DFT results

MoSiB4 in Immm, #71, on the lattice of MoAlB4 / HSE06 / calculated band gap 0.00 eV
CrWPt8Pd2 in Fmmm, #69 / MACE-MPA-0 (machine-learned potential) / energy of formation -0.18 eV per atom
Na2BF5 in I41/amd / PET-MAD-S 1.6 (machine-learned potential) / elastic constant C44 23.09 GPa / highest zone-centre vibration of the computed cell 1069 cm⁻¹ / Poisson's ratio (Hill average) 0.283 / longitudinal speed of sound in a polycrystal 5.061 km/s / transverse speed of sound in a polycrystal 2.786 km/s / elastic Debye temperature 391.5 K
chalcopyrite ZnSiP2 in I-42d, #122 / PBEsol (remark: doubtful) / static permittivity 12.5 [measured: static permittivity 11.52 (average over crystal directions)]